DFT results

orthorhombic GaAl2P3 in Imm2 was studied in HSE06@PBE, where its computed band gap equals 2.28 eV.
Within DFT-r2SCAN, trigonal Mg5ZnO6 in P31m (ε_biax = +3% in the (10-10) plane) is found to have a mean electron effective mass of 0.34 electron masses.
trigonal TaW2SnSe3S5 in P3m1 was studied in rVV10, where its density of states within about 0.4 eV of the Fermi level equals 0.327 states/eV per atom.
ScInN2 in R-3m (+2% biaxial strain in the (10-10) plane) was studied in DFT-PBEsol, where its lowest optical phonon at the zone centre (negative if imaginary) equals 115.7 cm⁻¹.
Within SevenNet-l3i5 (machine-learned potential), HfTa3NbC5 in I4mm is found to have a volume of 11.6 Å³ per atom.
Within DFT-PBE, trigonal Hg2SSe in P3m1 (remark: doubtful: it includes the strain energy of another functional's geometry) is found to have a formation energy of -0.20 eV per atom.
β-Si3N4 in P6_3/m (initial structure: P63) was studied in HSE06@PBE, where its computed smallest direct gap equals 5.917 eV. In the lab, Si3N4 (γ, spinel, Fd-3m) shows a band gap of 5.05 eV.
Within PET-OMat-S (machine-learned potential), Heusler FeCo2In in Fm-3m is found to have a volume of 13.3 Å³ per atom. In the lab, it shows a volume of 11.67 Å³/atom (diffraction).
Within DFT-PBEsol, half-Heusler NbCoSn (biaxially strained by +1.5% in the (001) plane, cell otherwise fixed) is found to have a mean distance to the nearest neighbour of 2.576 Å, a shortest distance from Co to its first shell of neighbours of 2.576 Å and a longest distance from Co to its first shell of neighbours of 2.576 Å.
A free-standing 2D crystal of BePS3 was studied in r2SCAN+D4, where its ionization potential equals 6.27 eV.
Within r2SCAN+rVV10, WMoS4 in P-6m2 (at 4.5 GPa) is found to have a computed smallest direct gap of 1.677 eV. In the lab, Mo0.5W0.5S2 (alloy, 2H, P63/mmc) at ambient pressure shows a smallest direct gap of 1.94 eV (80 K, reflectance spectroscopy).
Within DFT-PBEsol, GaAlP2 in R3m (at 1.5 GPa) is found to have a change in volume of -1.671 %.
TiTaWSi6 in P2 (-3% uniaxial strain along [001]) was studied in DFT-r2SCAN, where its volume equals 13.6 Å³ per atom.
AgLiClBr in P3m1 (+2% biaxial strain in the (10-10) plane) was studied in DFT-PBE, where its computed band gap equals 2.06 eV.
Within DFT-PBE, rhombohedral NiSnAs2 in R3m (uniaxial [11-20] strain of +2%) is found to have a density of states within about 0.2 eV of the Fermi level of 0.640 states/eV per atom, a mean Fermi velocity of 5.081 10⁵ m/s, an energy relative to the unstrained cell of 1.466 meV/atom and a uniaxial stress, positive in tension of 0.928 GPa.
rhombohedral Sn2Si2CGe3 in R3m (3 GPa) was studied in DFT-PBEsol, where its computed band gap equals 0.00 eV.
ZrVCSi in R3m was studied in DFT-PBEsol, where its density of states within about 0.2 eV of the Fermi level equals 0.693 states/eV per atom, its mean Fermi velocity equals 2.916 10⁵ m/s, its spin polarisation near the Fermi level equals 0.11 % and its largest spin moment on one atom equals 0.228 μB.
orthorhombic CaSrRu2O6 in Imm2 was studied in DFT-PBEsol, where its formation energy equals -1.91 eV per atom.
Within PET-OMAD-S (machine-learned potential), α-CdSO4 (ε_biax = +3% in the (001) plane) (remark: without LO-TO splitting) is found to have a highest zone-center phonon frequency of 1088 cm⁻¹.
tetragonal Hf2AuCuSi4 in P-4m2 was studied in DFT-PBE, where its density of states within about 0.2 eV of the Fermi level equals 0.388 states/eV per atom.
Within PET-MAD-S 1.6 (machine-learned potential), In4Al4P4Sb3As in R3m is found to have a lowest optical phonon at the zone centre (negative if imaginary) of 41.40 cm⁻¹.
Within DFT-PBEsol, hexagonal GdAgGe in P-62m (ε_biax = +1.6% in the (0001) plane) is found to have a net magnetic moment of 2.35 μB per atom.
Within PBE+D3(BJ), hcp Cu in P63/mmc (+1.6% biaxial strain in the (0001) plane, other dimensions held) is found to have a density of states within about 0.2 eV of the Fermi level of 0.326 states/eV per atom, a mean Fermi velocity of 9.891 10⁵ m/s and an energy relative to the unstrained cell of 5.776 meV/atom.
Within PET-OMat-S (machine-learned potential), orthorhombic CoCu2Ni in Cmmm is found to have a bulk modulus of 169 GPa.
Within DFT-PBEsol, tetragonal MnFe6Pt in P4/mmm (uniaxial [110] strain of +0.5%) is found to have a volume of 11.7 Å³ per atom.
Within DFT-r2SCAN, orthorhombic GeSi2O6 in C222 (uniaxially strained by +1% along [001], zero transverse strain) is found to have a mean electron effective mass of 0.53 electron masses.
Within DFT-PBEsol, monoclinic TaNbSe5 in P2/m is found to have a volume of 27.5 Å³ per atom.
rhombohedral Zn8Se7Te in R3m (uniaxial [0001] strain of +0.75%) was studied in DFT-PBEsol, where its lattice constant a equals 4.019 Å, its lattice constant c equals 79.47 Å, its density equals 5.392 g/cm³, its mean distance to the nearest neighbour equals 2.456 Å, its shortest distance from Se to its first shell of neighbours equals 2.433 Å and its longest distance from Se to its first shell of neighbours equals 2.458 Å.
Within DFT-PBEsol, In2NAs in P-4m2 is found to have a bulk modulus of 83 GPa.
Within DFT-HSE06, monoclinic TaVO5 in P2_1/m is found to have a computed band gap of 2.98 eV.
Within PET-OMAD-S (machine-learned potential), YSc2Al2N5 in R3m (R3m order with 30% unlike pairs) is found to have a formation energy of -1.63 eV per atom.
Within PET-OMat-S (machine-learned potential), orthorhombic NbMo in Cmm2 is found to have a volume of 17.0 Å³ per atom.